Simulation summary

rhombohedral GeSe (No. 160), atomically thin sheet, 2 layers thick; rev-vdW-DF2; calculated minimum vertical band gap 1.484 eV [expt.: GeSe (Pnma): smallest direct gap 1.52 eV (nanostructure, 4 layers, diffuse reflectance)]
HfWS$_{2}$Se$_{2}$ (No. 156), neutral Se vacancy (next to 3 Hf), vs. pure elements, 24 atoms/cell; optB88-vdW (remark: doubtful: it includes the strain energy of another functional's geometry); E$_{form}$ 2.00 eV
ordered Sc$_{0.75}$Al$_{0.25}$N (No. 215); DFT (PBE); maximum zone-centre vibrational frequency of the computational cell 615.4 cm-1; energy relative to the composition-weighted average of AlN and ScN in their F$\bar{4}$3m forms 74.37 meV per atom
Cu$_{2}$GaBSe$_{4}$ (No. 82); DFT-LDA; softest optical mode frequency at q = 0 (negative if unstable) 68.90 cm-1
Mg$_{2}$PCl (No. 156), neutral P vacancy, vs. pure elements, 36 atoms/cell; DFT (PBE); E$_{form}$ 3.54 eV
2H-WTe2 (P63/mmc), sheet, 2 layers; DFT (PBE); calculated bandgap 0.97 eV [expt.: WTe2 (6-layer polytype, Pmn21): band gap 0.03 eV (film, doped, 2 layers, 10 K, ARPES)]
ScInAlN$_{3}$ (No. 9); DFT (PBE); bulk modulus B$_{0}$ 148 GPa
TiTaSi4 (Amm2), (010) surface, 7.1 Å film; r2SCAN meta-GGA; mean nearest-neighbour distance 2.459 Å; geometric slab thickness excluding atomic radii 5.894 Å; minimum atomic pair distance r$_{min}$ 2.331 Å
In6SbAs2P3 (P31m), Pb substituting for In (next to 1 As and 3 P), 16.7% Pb; r2SCAN+rVV10; calculated largest E$_{g}$ near the Fermi energy 0.205 eV; calculated ε(lowest unoccupied) − ε(highest occupied) 0.000 eV
Ti3NbSi8 (Amm2); MACE-MPA-0 (machine-learned potential); bulk modulus B$_{0}$ 152 GPa
MnP-type NiSi (No. 62), Ga on the Si site, biaxial ε$_{∥}$ = -0.5% on (001), 25% Ga; DFT-LDA; density of states within about 0.4 eV of the Fermi energy 0.265 states/eV per atom
willemite-II Si$_{3}$N$_{4}$, neutral N vacancy, cell size N$_{atoms}$ = 28; DFT (PBEsol); cell spin magnetic moment 1 Bohr magnetons; largest local magnetic moment (spin contribution) 0.044 Bohr magnetons
Si$_{3}$Ge$_{2}$Sn (No. 44), (100) surface, H-terminated 6.0 Å slab; DFT-LDA (remark: doubtful: it includes the strain energy of another functional's geometry); surface formation energy with respect to the bulk and H$_{2}$ molecules 0.117 J m⁻²
AgCuAl3 (P3m1), (11-20) surface, 6.4 Å film; DFT (PBE); surface energy per unit area 0.82 J m⁻²
B1 AlN, (110) surface, 4.3 Å thick; DFT (PBEsol); electron affinity χ 4.39 eV [expt.: AlN (wurtzite, P63mc): electron affinity 1.9 eV (298 K)]
ordered Ge$_{0.25}$Si$_{0.75}$ (No. 12), (100) surface, H-terminated 18.9 Å slab; AM05; E$_{vac}$ − E$_{VBM}$ 4.43 eV